Calculated properties

When Fe3Co4Al in P4/mmm is calculated with the RPA on formation and cohesion (on r2SCAN's orbitals) (remark: from ferromagnetic hcp Co), the formation energy E_f at the RPA level is -0.167 eV per atom.
When Ge2Te3 in C2 is calculated with the RPA on formation and cohesion (on r2SCAN's orbitals), the formation energy E_f at the RPA level is -0.03 eV per atom and the cohesive energy in the random-phase approximation is 2.90 eV per atom.
When Ti6CN2 in C2/m is calculated with the RPA on formation and cohesion (on r2SCAN's orbitals) (remark: from hcp Ti), the formation energy E_f at the RPA level is -1.08 eV per atom.
When V3GaC2 in P63/mmc is calculated with the RPA on formation and cohesion (on r2SCAN's orbitals), the formation energy E_f at the RPA level is -0.56 eV per atom.
When rock-salt YN in Fm-3m is calculated with the RPA on formation and cohesion (on r2SCAN's orbitals), the formation energy E_f at the RPA level is -1.92 eV per atom and the cohesive energy in the random-phase approximation is 6.44 eV per atom. In experiments on YN (Fm-3m), the formation enthalpy is -71.5 kcal/mol (fcc, 298 K) and the cohesive energy is 1197 kJ/mol, or 6.203 eV per atom (heats of formation).
When AlSiCN in Pmm2 is calculated with the RPA on formation and cohesion (on r2SCAN's orbitals), the formation energy E_f at the RPA level is -0.79 eV per atom and the cohesive energy in the random-phase approximation is 5.68 eV per atom.
We ran the RPA on formation and cohesion (on r2SCAN's orbitals) on Cu3In in P63/mmc (remark: from fcc In) and found that its formation energy E_f at the RPA level is -0.047 eV per atom.
When Pd5Au2Sn in I4/mmm is calculated with the RPA on formation and cohesion (on r2SCAN's orbitals) (remark: from white Sn), the formation energy E_f at the RPA level is -0.361 eV per atom.
When V5Si3B in P63/mcm is calculated with the RPA on formation and cohesion (on r2SCAN's orbitals), the formation energy E_f at the RPA level is -0.61 eV per atom.
We ran the RPA on formation and cohesion (on r2SCAN's orbitals) on IrIn2 in Fm-3m (remark: from fcc In) and found that its formation energy E_f at the RPA level is -0.215 eV per atom.
We ran the RPA on formation and cohesion (on r2SCAN's orbitals) on CaZnOS in P63mc and found that its formation energy E_f at the RPA level is -2.12 eV per atom and its cohesive energy in the random-phase approximation is 4.08 eV per atom.
When Heusler Co2TiSn is calculated with the RPA on formation and cohesion (on r2SCAN's orbitals) (remark: from ferromagnetic hcp Co, hcp Ti and white Sn), the formation energy E_f at the RPA level is -0.368 eV per atom. Experiment gives it a formation enthalpy of -154 kJ/mol, or -0.398 eV/atom (powder, 298 K, high-temperature direct synthesis calorimetry).
When MnRu2Al3 in P4/mmm is calculated with the RPA on formation and cohesion (on r2SCAN's orbitals) (remark: from α-Mn), the formation energy E_f at the RPA level is -0.582 eV per atom.
When SbAsSe3 in P21/c is calculated with the RPA on formation and cohesion (on r2SCAN's orbitals), the formation energy E_f at the RPA level is -0.19 eV per atom and the cohesive energy in the random-phase approximation is 2.73 eV per atom.
We ran the RPA on formation and cohesion (on r2SCAN's orbitals) on HfTe in P-6m2 and found that its formation energy E_f at the RPA level is -0.76 eV per atom and its cohesive energy in the random-phase approximation is 5.04 eV per atom.
When ZrNb3C4 in R-3m is calculated with the RPA on formation and cohesion (on r2SCAN's orbitals) (remark: from hcp Zr), the formation energy E_f at the RPA level is -0.765 eV per atom.